HSE run on SrHgF₄ [#123], 1 + 1 superlattice finished: volume = 15.4 Å³ per atom
HSE03 run on CaNi [#194] finished: volume = 22.0 Å³ per atom
HSE run on SrSi (strontium monosilicide) [#166] finished: volume = 30.4 Å³ per atom [experimental value: SrSi (Cmcm): volume = 27.64 Å³/atom (diffraction)]
PET-OMat-S (machine-learned potential) run on cadmium germanium phosphide chalcopyrite, -0.5% biaxial strain in the (001) plane finished: volume = 23.0 Å³ per atom [experimental value: unstrained CdGeP2 (I-42d): volume = 22.15 Å³/atom (diffraction)]
rigid-ion Morse (force field) run on alpha-quartz germanium oxide, +0.8% uniaxial strain along [1-100] finished: volume = 16.8 Å³ per atom [experimental value: unstrained GeO2 (P3221): volume = 13.53 Å³/atom (diffraction)]
PET-MAD-S 1.6 (machine-learned potential) run on CaMg₂Al₆C₆ [#162] finished: volume = 12.0 Å³ per atom
r2SCAN+SOC run on K₃Ag₃Sb₂ [#166] finished: volume = 31.1 Å³ per atom
GGA-PBEsol run on In₂AlPAs₂ [#8] finished: volume = 25.3 Å³ per atom
MACE-MPA-0 (machine-learned potential) run on Hf₅Au [#123] finished: volume = 21.3 Å³ per atom
MACE-MPA-0 (machine-learned potential) run on Ni₆Ga₄AlSi [#139] finished: volume = 12.1 Å³ per atom
SevenNet-l3i5 (machine-learned potential) run on CsO₄Br [#216] finished: volume = 24.7 Å³ per atom [experimental value: CsO4Br (I41/amd): volume = 20.42 Å³/atom (diffraction)]
HSE run on Co₂Pt₈ZnCd [#139], at 5 GPa finished: volume = 14.6 Å³ per atom
rVV10 run on gamma-germanium monoselenide [#186] finished: volume = 25.4 Å³ per atom [experimental value: GeSe (Pnma): volume = 22.57 Å³/atom (diffraction)]
mBEEF run on TiCoAl₂ [#123] finished: volume = 14.1 Å³ per atom
HSE run on Cs₂BeO₂ [#139] finished: volume = 24.7 Å³ per atom
PET-MAD-S 1.6 (machine-learned potential) run on ordered AlAs₀.₂Sb₀.₈ [#44], at 2 GPa finished: volume = 27.2 Å³ per atom
optB86b-vdW run on Ta₄Ru₃ [#191] finished: volume = 16.3 Å³ per atom
HSE12s run on LaGa2Sb [P4/mmm] finished: volume = 24.2 Å³ per atom
MACE-MPA-0 (machine-learned potential) run on CrRh [P4/mmm] finished: volume = 13.3 Å³ per atom
HISS run on WRu2Zn [Fm-3m], at 10 GPa finished: volume = 13.3 Å³ per atom
r²SCAN run on AgBaF3 [Pm-3m] finished: volume = 18.3 Å³ per atom
rev-vdW-DF2 run on AuSn2 [Pnnm], +4.5% biaxial strain in the (010) plane finished: volume = 26.3 Å³ per atom [experimental value: unstrained AuSn2 (Pbca): volume = 23.72 Å³/atom (diffraction)]
r²SCAN run on VIrPd [#194] finished: volume = 14.0 Å³ per atom
HSE run on HfNi₂Si₂ [#69] finished: volume = 13.4 Å³ per atom